Calculated properties

- CdY₂Se₄ (P3m1), at 0.5 GPa: DFT (PBEsol) calculated band gap 0.4 eV
- WTeSe, 2D sheet: DFT (LDA) ionization potential 5.1 eV
- LiNa₂SbO₄ (P6̄m2): DFT (PBEsol) lowest optical phonon at the zone centre (negative if imaginary) 103.1 cm⁻¹
- NiPtTi₂Si₄ (Pm): DFT (LDA) volume 14 Å³/atom
- MoVTaC₃ (P3m1): DFT (PBE) density 9.823 g/cm³, mean distance to the nearest neighbour 2.158 Å, lattice constant a 3.076 Å, lattice constant c 7.505 Å, mean distance from the V site to its 6 nearest neighbours 2.125 Å
- Cu₃YBa₂O₈ (P4/mmm), -1% biaxial strain in the (001) plane: SevenNet-l3i5 (machine-learned potential) energy relative to the unstrained cell 2.231 meV/atom, mean in-plane stress, positive in tension -2.814 GPa
- Ni₂FeBe (P4/mmm), +2.25% biaxial strain in the (001) plane, other dimensions held: DFT (PBEsol) density of states within about 0.2 eV of the Fermi level 0.562 states/eV per atom, spin polarisation near the Fermi level -22.99 %, largest spin moment on one atom 2.716 μB
- CuLiCl₂ (P4/mmm): SevenNet-l3i5 (machine-learned potential) volume 17 Å³/atom
- zinc-blende GaSb (F-43m): PW91 bulk modulus 46 GPa [experiment: bulk modulus 56.9 GPa (zincblende, elastic constants)]
- Li2NbBiO6 (R-3), +3% uniaxial strain along [0001], other dimensions held: DFT (PBEsol) hole mass (harmonic mean over directions) 1.986 m_e, energy relative to the unstrained cell 5.795 meV/atom, uniaxial stress, positive in tension 5.986 GPa
- Ga₃P₂Sb (I4̄m2), -4.5% biaxial strain in the (110) plane, other dimensions held: DFT (PBE) energy relative to the unstrained cell 49.14 meV/atom, mean in-plane stress, positive in tension -8.193 GPa
- vacancy-ordered double perovskite PdCs₂I₆, +2% uniaxial strain along [110], other dimensions held: MACE-MPA-0 (machine-learned potential) lowest optical phonon at the zone centre (negative if imaginary) 20.49 cm⁻¹
- cadmium tin arsenide (CdSnAs₂) (R3̄m): MACE-MPA-0 (machine-learned potential) shear modulus (Hill average) 24.27 GPa, Young's modulus (Hill average) 64.29 GPa, energy relative to the I-42d structure 136.2 meV/atom, Poisson's ratio (Hill average) 0.324, longitudinal speed of sound in a polycrystal 3.702 km/s, transverse speed of sound in a polycrystal 1.888 km/s [experiment: CdSnAs2 (I-42d): Young's modulus 75 GPa, transverse speed of sound 2.06 km/s]
- In2GaAsN4 (I-4): DFT (PBE) (remark: doubtful: it includes the strain energy of another functional's geometry) formation energy 0.2 eV/atom
- MnKAs (P4/nmm): DFT (PBE) magnetic moment 0.0 μB/atom
- Ba₃BPO₇ (P6₃mc), -0.75% uniaxial strain along [0001]: DFT (PBE) energy relative to the unstrained cell 0.288 meV/atom, uniaxial stress, positive in tension -0.744 GPa
- 2H-SiC (P63mc), +1% biaxial strain in the (0001) plane: EDIP (force field) energy relative to the unstrained cell 3.253 meV/atom, mean in-plane stress, positive in tension 4.961 GPa
- Nb₃Si (P4₂/n), on the lattice of Zr3Si: r²SCAN+SOC density of states within about 0.4 eV of the Fermi level 0.805 states/eV per atom
- gray selenium (Se), +1.6% uniaxial strain along [11-20], other dimensions held: PBE+D3(BJ) energy relative to the unstrained cell 0.654 meV/atom, uniaxial stress, positive in tension 0.559 GPa
- sodium antimonide (Na₃Sb) (Pmm2), on the lattice of Ag3Sb: DFT (PBEsol) (remark: doubtful) density of states within about 0.2 eV of the Fermi level 0.258 states/eV per atom
- ordered Ta₀.₂₅Nb₀.₇₅C (Cmmm), on the lattice of TaNb3N4: DFT (PBE) density of states within about 0.2 eV of the Fermi level 0.331 states/eV per atom
- GdZn (Pm3̄m): SevenNet-0 (machine-learned potential) formation energy -0.4 eV/atom
- Pd2Ni2GeSi3 (Pm): DFT (PBEsol) lattice constant a 5.394 Å, lattice constant b 3.405 Å, lattice constant c 5.907 Å, density 7.456 g/cm³, mean distance to the nearest neighbour 2.345 Å, β of the conventional cell 90.42 °
- SnSi₂ (C2/m), +1% uniaxial strain along [001]: DFT (PBEsol) density of states within about 0.4 eV of the Fermi level 0.163 states/eV per atom, energy relative to the unstrained cell 0.682 meV/atom, uniaxial stress, positive in tension 0.936 GPa
- tungsten carbide (WC) (Fm3̄m), -1% biaxial strain in the (110) plane: DFT (PBE) volume 10 Å³/atom [experiment: unstrained WC (P-6m2): volume 10.32 Å³/atom (diffraction)]
- MoSO₆ (Pmn2₁), at 1.5 GPa: rev-vdW-DF2 volume 13 Å³/atom [experiment: MoSO6 (C2/c) at ambient pressure: volume 14.08 Å³/atom (153 K, diffraction)]
- SnSi₄C₃Ge₂ (R3m), at 6 GPa: GFN1-xTB (tight binding) volume 15 Å³/atom
- ordered Ta₀.₅Nb₀.₅N (P6̄): PW91 (remark: doubtful) density of states within about 0.4 eV of the Fermi level 0.130 states/eV per atom
- tantalum pentoxide (Ta₂O₅) (Pmm2), +3% biaxial strain in the (001) plane, other dimensions held: DFT (PBEsol) energy relative to the unstrained cell 30.66 meV/atom, mean in-plane stress, positive in tension 13.13 GPa
- chalcopyrite MgSiN2 (I-42d): HSE06@PBE calculated smallest direct gap 4.975 eV [experiment: MgSiN2 (Pna21): smallest direct gap 6.35 eV (film, optical transmittance)]
- SnCu₄Mg (F4̄3m), +2% uniaxial strain along [110]: DFT (PBEsol) volume 14 Å³/atom
- MoCrN₂ (P3m1), P3m1 order with 19% unlike pairs: DFT (r2SCAN) calculated band gap 0.0 eV